formula & symmetry & case & functional & remark & result & lab value \\
\hline
Al$_{5}$Ag$_{3}$ & Cmm2 & - & SOGGA & - & formation energy per atom -0.04 eV atom⁻¹ & - \\
Sn$_{3}$NiHf$_{2}$ & R$\bar{3}$m & - & PET-OMat-S (machine-learned potential) & - & B$_{0}$ 99 GPa & - \\
ScO & P63/mmc & - & PBEsol & - & density of states within about 0.2 eV of the Fermi energy 0.314 states/eV per atom; free-carrier plasma energy averaged over all directions 4.513 eV; intraband plasma frequency ω$_{p}$ (E ∥ ab) 2.973 eV; Drude ħω_p (c-axis component) 6.589 eV; ρ × λ (directional average) 13.29 10⁻¹⁶ Ω m²; in-plane ρλ product 31.65 10⁻¹⁶ Ω m² & - \\
hexagonal molybdenum phosphide & - & biaxially strained by +2% in the (11$\bar{2}$0) plane, cell otherwise fixed & PBEsol & without LO-TO splitting & highest optical phonon frequency at Γ 388 1/cm & unstrained MoP (P-6m2): highest zone-centre phonon = 409 cm⁻¹ (single crystal, Raman at room temperature) \\
fluorite-type strontium fluoride & - & relaxed from the fluorite structure & GLLB-SC & - & calculated band gap E$_{g}$ 12.90 eV & - \\
Al$_{2}$Se$_{3}$ (aluminium selenide) & I4$_{1}$md & - & SevenNet-l3i5 (machine-learned potential) & - & mean atomic volume 28.7 Å³/atom & Al2Se3 (Cc): volume = 24.63 Å³/atom (diffraction) \\
NiPSe & Pmn21 & - & HSE06 & - & calculated band gap E$_{g}$ 0.00 eV & - \\
ZnHgCdMgTe$_{4}$ & Pm & - & HSE06 & - & formation energy per atom -0.62 eV atom⁻¹ & - \\